Benchmark for Ba3(AsO4)2 (R-3m)

Volume. Calculations give 15.73 Å³/atom with PET-OMAD-S (machine-learned potential), 16.61 Å³/atom with SevenNet-0 (machine-learned potential), 16.35 Å³/atom with MACE-MPA-0 (machine-learned potential), 15.89 Å³/atom with HSE06, 15.55 Å³/atom with r2SCAN+rVV10, 15.61 Å³/atom with r2SCAN+D3(BJ), 15.81 Å³/atom with r2SCAN, 15.48 Å³/atom with PBEsol, 15.72 Å³/atom with r2SCANh and 15.77 Å³/atom with rSCAN. In the lab it is 15.63 Å³/atom (diffraction).

Lattice constant a. Calculations give 5.783 Å with r2SCAN, 5.81 Å with HSE06 and 5.753 Å with PBEsol. Experiment gives 5.753 Å (trigonal), 5.774 Å (trigonal) and 5.767 Å (diffraction).

Formation energy. Calculations give -2.62 eV/atom with the RPA on formation and cohesion (on r2SCAN's orbitals), -2.591 eV/atom with r2SCAN+rVV10, -2.537 eV/atom with r2SCANh, -2.367 eV/atom with PBEsol, -2.524 eV/atom with r2SCAN, -2.421 eV/atom with MACE-MPA-0 (machine-learned potential), -2.377 eV/atom with HSE06, -2.317 eV/atom with SevenNet-0 (machine-learned potential) and -2.572 eV/atom with r2SCAN+D3(BJ). Measurements give -3421.7 kJ/mol, or -2.728 eV/atom (formation enthalpy, 298.15 K) and -819 kcal/mol, or -2.73 eV/atom (formation enthalpy, 298 K).